First-principles data

PBEsol gives Ni8Li3Cu [P-3m1, #164] a volume of 11 Å³/atom.
When unstrained SiC (P63mc) is measured, the volume is 10.34 Å³/atom (diffraction). Tersoff (force field) gives 2H-carborundum [P63mc, #186] ((11-20) in-plane biaxial strain of +2.4%) a volume of 10 Å³/atom.
SCAN+rVV10 predicts that TiRhNi2 [I4/mmm] has a volume of 12 Å³/atom.
PBEsol gives BaCa3ZnAg [Imm2] a volume of 32 Å³/atom.
r2SCAN predicts that SrMnRhAs2 [F222] has a volume of 20 Å³/atom.
rev-vdW-DF2 predicts that CdI2-type hafnium(IV) sulfide (under uniaxial strain of -1.5% in the [11-20] direction) has a volume of 22 Å³/atom.
r²SCAN+D4 predicts that CaZnSSe [P-4m2, #115] has a volume of 26 Å³/atom.
MACE-MPA-0 (machine-learned potential) gives Hf3Si2 [P4/mbm, #127] ((110) in-plane biaxial strain of -1%) a volume of 18 Å³/atom.
HSE06 gives PdCu4Sb [F-43m, #216] a volume of 14 Å³/atom.
Experimentally, ZrCo2 (Fd-3m) has a volume of 13.89 Å³/atom (diffraction). PBEsol predicts that cubic Laves phase ZrCo2 has a volume of 13 Å³/atom.
r2SCAN gives Mg3CdGe8 [R-3m] a volume of 21 Å³/atom.
vdW-DF3-opt2 predicts that NaCdPSe4 [I-4, #82] has a volume of 30 Å³/atom.